DFT results

When TiWO5 (space group Pmn21) (-1% uniaxial strain along [010]) is calculated with PET-OMAD-S (machine-learned potential), the volume is 13.0 Å³/atom.
We ran GGA-PBEsol on c-Si and found that its calculated band gap is 0.46 eV. In the lab, Si (Fd-3m) shows a band gap of 1.17 eV (0 K).
We ran GGA-PBEsol on ordered AgTa<sub>0.5</sub>Nb<sub>0.5</sub>O<sub>3</sub> (space group #148) (uniaxial strain ε = -1% along [0001]) and found that its hole mass (harmonic mean over directions) is 1.798 m_e, its energy relative to the unstrained cell is 0.617 meV/atom and its uniaxial stress, positive in tension is -1.499 GPa.
When CdMnTe<sub>2</sub> (cadmium manganese telluride) (space group #31) is calculated with WC (remark: not the ground state), the largest spin moment on one atom is 4.329 μB.
When cubic perovskite LaScO<sub>3</sub> (space group #221) is calculated with SevenNet-l3i5 (machine-learned potential), the volume is 13.5 Å³/atom. As measured, LaScO3 (Pnma) has a volume of 13.31 Å³/atom (diffraction).
When ordered Cd<sub>0.25</sub>Hg<sub>0.25</sub>Zn<sub>0.5</sub>Se (space group #156) (biaxially strained by +2% in the (0001) plane) is calculated with Stillinger-Weber (force field), the volume is 25.8 Å³/atom.
We ran GGA-PBE on ordered Ge<sub>0.5</sub>Si<sub>0.5</sub>O<sub>2</sub> (space group #65) (+2% [100] uniaxial strain, lateral dimensions fixed) (remark: without LO-TO splitting) and found that its top optical phonon is 829 cm-1.
When RuCoNi<sub>2</sub>Si<sub>8</sub> (ruthenium cobalt nickel silicide) (space group #99) is calculated with PET-OMat-S (machine-learned potential), the lowest optical phonon at the zone centre (negative if imaginary) is 93.45 cm⁻¹.
We ran PBE0@PBE on BaCdBiF (barium cadmium bismuth fluoride) (space group #129) (uniaxial strain ε = +1% along [001]) and found that its calculated smallest direct gap is 1.471 eV.
We ran GGA-PBE on 2H-SiC (space group P63mc) and found that its lattice constant a is 3.097 Å, its lattice constant c is 5.083 Å, its density is 3.155 g/cm³, its mean distance to the nearest neighbour is 1.896 Å and its shortest distance from Si to another atom is 1.896 Å. When it is measured, a = 3.08, c = 5.05 Å (2H (wurtzite)) and the density is 3.214 g/cm³ (2H, 293 K).
We ran GGA-PBE on NiFe intermetallic (space group #221) and found that its density is 8.197 g/cm³, its mean distance to the nearest neighbour is 2.470 Å, its lattice constant a is 2.852 Å and its mean distance from the Ni site to its 8 nearest neighbours is 2.470 Å. In experiments on NiFe (tetrataenite, P4/mmm), the density is 8.28 g/cm³.
When TaNb<sub>4</sub>CN<sub>4</sub> (space group #38) (sheared by +2.25% between the [010] and [100] axes) is calculated with r²SCAN, the mean distance to the nearest neighbour is 2.211 Å, the shortest distance from Ta to its first shell of neighbours is 2.195 Å and the longest distance from Ta to its first shell of neighbours is 2.251 Å.
When ordered In<sub>0.5</sub>GaAl<sub>0.5</sub>Se<sub>3</sub> (space group #8) is calculated with GGA-PBEsol, the mean electron mass is 0.15 m_e.
When Y<sub>3</sub>AlN<sub>4</sub> (yttrium aluminum nitride) (space group #156) is calculated with GGA-PBEsol, the bulk modulus is 120 GPa.
We ran r²SCAN on WMo<sub>2</sub>Si<sub>6</sub> (tungsten molybdenum silicide) (space group #21) (biaxially strained by +3% in the (010) plane) and found that its longest distance from Si to its first shell of neighbours is 2.731 Å and its strain normal to the (010) plane is -1.219 %.
When Zn<sub>3</sub>S<sub>2</sub>Se (space group #156) (biaxially strained by -1.5% in the (0001) plane) is calculated with GGA-PBEsol, the strain normal to the (0001) plane is 0.976 %.
We ran GGA-PBEsol on Bi<sub>2</sub>Os<sub>2</sub>O<sub>7</sub> (bismuth osmium oxide) (space group #227) (biaxially strained by -0.75% in the (001) plane) and found that its energy relative to the unstrained cell is 1.504 meV/atom and its mean in-plane stress, positive in tension is -2.360 GPa.
We ran DFT-LDA on Cu2NiTi3S8 (space group R-3m) (+1.6% biaxial strain in the (0001) plane, other dimensions held) and found that its calculated band gap is 0.00 eV.
When zinc-blende InAs (space group F-43m) (-2.4% biaxial strain in the (001) plane) is calculated with GFN1-xTB (tight binding), the energy relative to the unstrained cell is 4.562 meV/atom and the mean in-plane stress, positive in tension is -1.110 GPa.
When RuCo<sub>2</sub>Cu intermetallic (space group #8) (biaxially strained by -3% in the (100) plane) is calculated with GGA-PBE (remark: doubtful), the net moment is 0.91 μB/atom.
When ordered Sc<sub>0.25</sub>In<sub>0.5</sub>Ga<sub>0.25</sub>N (space group #8) (biaxially strained by -1.5% in the (001) plane) is calculated with SevenNet-0 (machine-learned potential), the energy relative to the unstrained cell is 4.185 meV/atom and the mean in-plane stress, positive in tension is -3.126 GPa.
We ran DFT-LDA on InHgO (indium mercury oxide) (space group #123) and found that its density of states within about 0.2 eV of the Fermi level is 0.338 states/eV per atom, its mean Fermi velocity is 7.790 10⁵ m/s, its elastic constant C11 is 123.4 GPa, its elastic constant C12 is 104.1 GPa, its elastic constant C13 is 60.56 GPa and its elastic constant C33 is 99.91 GPa.
We ran GW (G0W0 from LDA) on TiNF (space group #216) and found that its calculated smallest direct gap is 3.409 eV.
We ran GGA-PBE on antiperovskite Fe<sub>3</sub>PdN (biaxially strained by -2.4% in the (001) plane) and found that its density of states within about 0.2 eV of the Fermi level is 0.874 states/eV per atom, its spin polarisation near the Fermi level is -60.70 %, its largest spin moment on one atom is 2.688 μB and its mean in-plane stress, positive in tension is -9.182 GPa.
When Cd<sub>6</sub>SSe<sub>2</sub>Te<sub>3</sub> (space group #12) is calculated with PET-OMat-S (machine-learned potential), the lowest optical phonon at the zone centre (negative if imaginary) is -39.83 cm⁻¹.
When MoV<sub>3</sub>O<sub>8</sub> (molybdenum vanadium oxide) (space group #8) is calculated with PBE+U, the density of states within about 0.4 eV of the Fermi level is 0.313 states/eV per atom.
When GeBi<sub>3</sub>SbTe<sub>7</sub> (space group #156) (+2.4% [11-20] uniaxial strain, lateral dimensions fixed) is calculated with rev-vdW-DF2, the energy relative to the unstrained cell is 4.077 meV/atom and the uniaxial stress, positive in tension is 1.664 GPa.
We ran HSE06@PBE on Mg<sub>2</sub>SiO<sub>4</sub> (space group #164) (uniaxial strain ε = +2% along [0001]) and found that its calculated band gap is 6.46 eV. Measurements on unstrained Mg2SiO4 (forsterite, Pnma) find a band gap of 8.7 eV (300 K, normal-incidence specular reflectance).
When Ti<sub>2</sub>ZnSn intermetallic (space group #47) (under 4.5 GPa) is calculated with GGA-PBEsol, the volume is 16.1 Å³/atom.
We ran r²SCAN on ordered Cd<sub>0.75</sub>Zn<sub>0.25</sub>Se<sub>0.5</sub>Te<sub>0.5</sub> (space group #156) and found that its lowest optical phonon at the zone centre (negative if imaginary) is 23.05 cm⁻¹.
When Mg<sub>3</sub>ZrHf<sub>2</sub>O<sub>9</sub> (magnesium zirconium hafnium oxide) (space group #123) is calculated with HSE, the calculated band gap is 2.02 eV.
When rock-salt MgO (under 6 GPa) is calculated with PET-OMAD-S (machine-learned potential), the volume is 9.1 Å³/atom. Experiment gives MgO (Fm-3m) at ambient pressure a volume of 9.35 Å³/atom (300 K, diffraction).